Calculated properties

At the DFT (LDA) level, W substituting for Zr in ScZrGa4 (F-43m) (1 in 4) shows an electronic density of states near the Fermi level (within about 0.4 eV) of 0.387 states/eV per atom.

According to BEEF-vdW, platinum-site silver (4-fold site) in Sr₂IrPt₃Al₄ (C222) (substituted fraction x = 1/9) has an electronic density of states near the Fermi level (within about 0.4 eV) of 0.505 states/eV per atom.

According to hybrid DFT (HSE06), vanadium-site titanium (next to 8 Pd and 4 V) in V₃Pd₅ (Cmmm) (substituted fraction x = 1/12) has an electronic density of states near the Fermi level (within about 0.4 eV) of 0.731 states/eV per atom.

According to AM05, neutral yttrium on the copper site in Mg₁₁YCu (C2/m) (52-atom simulation cell) has an electronic density of states near the Fermi level (within about 0.4 eV) of 0.494 states/eV per atom.

At the r2SCAN+rVV10 level, CoNi7 (Fm-3m) shows an electronic density of states near the Fermi level (within about 0.4 eV) of 1.033 states/eV per atom, a spin polarization near EF of -73.50 % and a maximum local spin moment of 1.951 μ_B.

According to vdW-DF3-opt1, Au substituting for Ag in Ca4Ag2ZnGa (R-3m) (1 in 8) has an electronic density of states near the Fermi level (within about 0.4 eV) of 0.654 states/eV per atom.

At the BEEF-vdW level, calcium-site zirconium in Sr₂Ca₆Ir (Fm3̄m) (substituted fraction x = 1/24) shows an electronic density of states near the Fermi level (within about 0.4 eV) of 0.975 states/eV per atom.

At the DFT (PBEsol) level, Ba2Y2SbAs (Cmcm) shows an electronic density of states near the Fermi level (within about 0.4 eV) of 1.090 states/eV per atom and an energy of mixing ΔE_mix (reference states: BaYAs and BaYSb, both in space group I4/mmm) of 16.05 meV atom⁻¹.

At the TM level, Mg6RhAg (I4/mmm) shows an electronic density of states near the Fermi level (within about 0.4 eV) of 0.354 states/eV per atom.

According to DFT (r2SCAN), TaTiV3Cu (R3m) has an electronic density of states near the Fermi level (within about 0.4 eV) of 1.113 states/eV per atom and an energy of mixing ΔE_mix (reference states: Ti₂V₃Cu and Ta₂V₃Cu, both in space group R3̄m) of 4.809 meV atom⁻¹.

At the AM05 level, a neutral platinum vacancy defect (site 3 of 4) in La₂MnPt₉ (P4/mmm) (24-atom simulation cell) shows an electronic density of states near the Fermi level (within about 0.4 eV) of 0.687 states/eV per atom, a spin polarization near EF of 12.32 %, a total spin moment ms of the cell of 8.722 μ_B and a maximum local spin moment of 3.809 μ_B.

According to DFT (r2SCAN), cubic perovskite SrFeO₃ has an electronic density of states near the Fermi level (within about 0.4 eV) of 0.166 states/eV per atom, a spin polarization near EF of 9.66 % and a maximum local spin moment of 3.279 μ_B. Experimentally, it has an ordered moment of 2.96 μB (for Fe, at 2 K, by neutron diffraction, on a single crystal).

At the TM level, ScTaCr₄ (F4̄3m) shows an electronic density of states near the Fermi level (within about 0.4 eV) of 0.664 states/eV per atom.

According to DFT (r2SCAN), Zn substituting for Ni (site 2 of 5) in VNi12Ga3 (P4/mmm) (8.33% Zn) has an electronic density of states near the Fermi level (within about 0.4 eV) of 0.598 states/eV per atom, a total spin moment ms of the cell of 0.000 μ_B and a maximum local spin moment of 0.000 μ_B.

According to HSEsol, a neutral zirconium vacancy defect (14-fold site) in Zr₂Ga (P6₃/mmc) (36-atom simulation cell) has an electronic density of states near the Fermi level (within about 0.4 eV) of 0.677 states/eV per atom.

At the DFT (PBEsol) level, Ni₆InPdSn₃Sb (Pmm2) shows an electronic density of states near the Fermi level (within about 0.4 eV) of 0.586 states/eV per atom, a shear modulus (VRH average) of 38.63 GPa, a VRH Young's modulus of 105.8 GPa, a highest Γ-point phonon frequency of the simulation cell of 271.8 cm^-1, an energy of mixing ΔE_mix (reference states: Ni₆In₂Sn₃Sb and Ni₆Pd₂Sn₃Sb, both in space group Pmm2) of -11.54 meV atom⁻¹ and a polycrystalline Poisson's ratio ν (Hill average) of 0.370.

According to BEEF-vdW, PdAl₃ (Pnma) has an electronic density of states near the Fermi level (within about 0.4 eV) of 0.255 states/eV per atom.

At the vdW-DF-C09 level, Zr8C5N (Immm) shows an electronic density of states near the Fermi level (within about 0.4 eV) of 0.378 states/eV per atom.

At the HSE12 level, a neutral Sc-on-Hf antisite in MgSc2Hf (R-3m) (36-atom cell) shows an electronic density of states near the Fermi level (within about 0.4 eV) of 0.701 states/eV per atom.

According to MS-B86bl, a neutral nitrogen interstitial in Sc₃GeN₂ (P6₃/mmc) (36-atom simulation cell) has an electronic density of states near the Fermi level (within about 0.4 eV) of 0.208 states/eV per atom.

According to SCAN, aluminum-site cadmium in β-Mn-type Mo₃Al₂C (substituted fraction x = 1/8) has an electronic density of states near the Fermi level (within about 0.4 eV) of 0.596 states/eV per atom.

At the hybrid DFT (HSE06) level, a neutral C-on-Si antisite (site 5 of 5) in Si5C3 (P3m1) (32-atom cell) shows an electronic density of states near the Fermi level (within about 0.4 eV) of 0.096 states/eV per atom.

According to mBEEF, a neutral gallium vacancy defect in La₄GaSb (C2/c) (24-atom simulation cell) has an electronic density of states near the Fermi level (within about 0.4 eV) of 1.138 states/eV per atom.

At the DFT (PBEsol) level, Pd3CuAgSb (Pm) shows an electronic density of states near the Fermi level (within about 0.4 eV) of 0.375 states/eV per atom and an energy of mixing ΔE_mix (reference states: Pd₃Ag₂Sb and Pd₃Cu₂Sb, both in space group Cmmm) of 13.16 meV atom⁻¹.

At the DFT (PBEsol) level, Ni₈Ge (I4/mmm) shows an electronic density of states near the Fermi level (within about 0.4 eV) of 1.436 states/eV per atom and a maximum local spin moment of 0.348 μ_B.

At the r2SCAN+SOC level, a neutral rhodium vacancy defect (next to 3 Cu and 9 Rh) in Rh₃Cu (P6̄m2) (36-atom simulation cell) (remark: doubtful: the average over energy may be far from the value at the Fermi level itself, and can even change the other way) shows an electronic density of states near the Fermi level (within about 0.4 eV) of 1.411 states/eV per atom.

At the hybrid DFT (HSE06) level, vanadium-site hafnium in Ti₅VC₃ (Cmmm) (substituted fraction x = 1/4) shows an electronic density of states near the Fermi level (within about 0.4 eV) of 0.428 states/eV per atom.

At the BLYP level, Ag5SnSe6 (C2/m) shows an electronic density of states near the Fermi level (within about 0.4 eV) of 0.422 states/eV per atom.

According to HSE12s, aluminum-site antimony in B2 RuAl (Pm3̄m) (12.5% Sb substitution) (remark: doubtful) has an electronic density of states near the Fermi level (within about 0.4 eV) of 0.429 states/eV per atom.

According to BEEF-vdW, copper-site zinc in Pd₆CuAs (C2/m) (substituted fraction x = 1/4) has an electronic density of states near the Fermi level (within about 0.4 eV) of 0.691 states/eV per atom.

According to HSE06+D3(BJ), sulfur-site arsenic (site 4 of 4) in VSn₃S₄Te₄ (P3m1) (substituted fraction x = 1/12) has an electronic density of states near the Fermi level (within about 0.4 eV) of 0.253 states/eV per atom, a spin polarization near EF of 16.52 %, a total spin moment ms of the cell of 4.567 μ_B and a maximum local spin moment of 1.921 μ_B.

At the AM05 level, a neutral barium vacancy defect (site 2 of 2) in Ba₃ScNb₂O₉ (P3̄m1) (45-atom simulation cell) (remark: doubtful: the average over energy may be far from the value at the Fermi level itself, and can even change the other way) shows an electronic density of states near the Fermi level (within about 0.4 eV) of 0.150 states/eV per atom.